When Y2VAsO8 (space group I-4m2) is calculated with LDA+U, the static εr is 10. When BaIn2TeSe3 (space group C2) (-3% biaxial strain in the (100) plane, other dimensions held) is calculated with DFT (r2SCAN), the static εr is 11. When ZnIn2Se4 (space group P-42m) is calculated with DFT (PBEsol) (remark: doubtful), the static εr is 12. We ran DFT (r2SCAN) on Mg2Ge3O8 (space group C2/m) and found that its static εr is 9. We ran DFT (r2SCAN) on RbTaSCl4 (space group C2) (-2% isotropic strain within the (010) plane) and found that its static εr is 6. We ran DFT (PBEsol) on BaHgF4 (space group P4/mmm) and found that its static εr is 11. We ran DFT (PBEsol) on pyrite-type silicon dioxide and found that its static εr is 15. As measured, SiO2 (phase not stated) has a static permittivity of 4 (298 K). We ran DFT (PBEsol) on Cs2AuCl (space group P4/mmm) and found that its static εr is 9. When Ba2CdTeO6 (space group R-3) (+3.6% biaxial strain in (0001), no Poisson relaxation) is calculated with DFT (r2SCAN), the static εr is 23. We ran DFT (PBEsol) on BaSrYAsO6 (space group F-43m) and found that its static εr is 28. We ran DFT (LDA) on MgAl2Se4 (space group P-42m) and found that its static εr is 8. When Tl2PdCl3Br (space group Amm2) (+0.8% uniaxial strain along [001]) is calculated with DFT (PBEsol), the static εr is 13. We ran r2SCAN+D3(BJ)-ATM on Rb2Li2MgZnSe4 (space group C222) and found that its static εr is 9. When K2HgSiSe4 (space group I-42m) (+2.4% axial strain along [001] at fixed cross-section) is calculated with DFT (r2SCAN), the static εr is 12. When dipotassium tellurate (space group I-42m) is calculated with r2SCAN+D3(BJ)-ATM, the static εr is 4. We ran DFT (PBEsol) on ScCa2BiO6 (space group R3) and found that its static εr is 17. When CsNaTe (space group P-6m2) is calculated with DFT (PBEsol), the static εr is 10. When cristobalite-type germania (space group P41212) (uniaxially strained by +0.75% along [100]) is calculated with DFT (r2SCAN), the static εr is 5. In experiments on unstrained GeO2 (P42/mnm), the static permittivity is 14.5 (single crystal, in the basal plane, infrared reflectance). When Hf2GeN4 (space group I-42d) (+2.4% uniaxial strain along [001], other dimensions held) is calculated with DFT (r2SCAN), the static εr is 27. When LuCuO2 (space group R-3m) is calculated with r2SCAN+D3(BJ)-ATM, the static εr is 10. We ran DFT (r2SCAN) on TlGaF6 (space group R-3) and found that its static εr is 7. We ran DFT (r2SCAN) on Ba2ZrTiO6 (space group Fm-3m) (uniaxially strained by +0.75% along [111]) and found that its static εr is 148. When SrAlSiO4F (space group C2/c) is calculated with DFT (PBEsol), the static εr is 9. We ran DFT (r2SCAN) on Cs2SrSn2Se2S2 (space group C2/m) and found that its static εr is 11.